First-principles data

monoclinic FeCoPd4Ni10 (space group C2/m), -1% axial strain in the [010] direction
functional: PBEsol
near-Fermi-level density of states (DOS, window half-width ≈ 0.4 eV): 1.274 states/eV per atom
DOS spin polarization near EF: -51.69 %
maximum atom-resolved spin moment: 2.720 μB
strain energy: 0.772 meV/atom
uniaxial normal stress (compression negative): -2.105 GPa

cubic SnHg3S4 (space group P-43m), +2% biaxial strain in (001), no Poisson relaxation
functional: PBEsol
calculated bandgap: 0.28 eV

monoclinic Ag2VPO6 (space group C2/m), under biaxial strain of +1% in the (100) plane
functional: HSE06
longest center-to-vertex distance in the V coordination polyhedron: 1.675 Å
relative change in the (100) interplanar spacing: -0.614 %

orthorhombic Ni3Al (space group Cmmm)
functional: PBEsol
near-Fermi-level density of states (DOS, window half-width ≈ 0.2 eV): 0.928 states/eV per atom
G_VRH: 76.43 GPa
Hill Young's modulus EH: 203.6 GPa
E − E(Pm-3m): 73.46 meV/atom
νH: 0.332
longitudinal wave speed cL in a polycrystal: 6.280 km/s
experimental value: Ni3Al (L1_2, Pm-3m): shear modulus = 77.3 GPa; Ni3Al (γ', Pm-3m): Young's modulus = 201 GPa (polycrystalline average), Poisson's ratio = 0.308 (polycrystalline average)

tetragonal Lu2Fe2O3Se2 (space group I4/mmm)
functional: PBEsol
DOS spin polarization near EF: -47.05 %
maximum atom-resolved spin moment: 2.475 μB

trigonal Ti6O (space group P-31m), +2% axial strain in the [0001] direction
functional: optB86b-vdW
near-Fermi-level density of states (DOS, window half-width ≈ 0.2 eV): 0.823 states/eV per atom

cubic Mg6PbO8 (space group Fm-3m)
functional: MS2
remark: doubtful: it includes the strain energy of another functional's geometry
formation enthalpy: -2.31 eV per atom

trigonal CsKNaAs (space group P-3m1)
functional: optB88-vdW
calculated bandgap: 0.34 eV

cubic Mn (space group Im-3m), P = 10 GPa
functional: WC
near-Fermi-level density of states (DOS, window half-width ≈ 0.2 eV): 1.927 states/eV per atom
Fermi-surface average of vF: 3.107 10⁵ m/s
DOS spin polarization near EF: 30.16 %
maximum atom-resolved spin moment: 0.560 μB
enthalpy with the P63/mmc phase taken as zero: 106.1 meV/atom
experimental value: Mn (I-43m) at ambient pressure: ordered moment = 1.7 μB (for Mn)

C12H12N2Te2 (space group P-1), +1.2% uniaxial strain along [001]
functional: DD-RSH-CAM
calculated bandgap: 3.13 eV

alpha-AgGaO2 (space group R-3m), under biaxial strain of +1.5% in the (0001) plane
functional: HSE06
calculated bandgap: 2.01 eV
experimental value: unstrained AgGaO2 (α, R-3m): band gap = 2.4 eV

monoclinic TiPd2Ag4 (space group C2/m), +1% [010] uniaxial strain, lateral dimensions fixed
functional: r2SCAN
avg. NN distance rNN: 2.727 Å
shortest bond length from Pd to its first coordination sphere: 2.662 Å
longest center-to-vertex distance in the Pd coordination polyhedron: 3.140 Å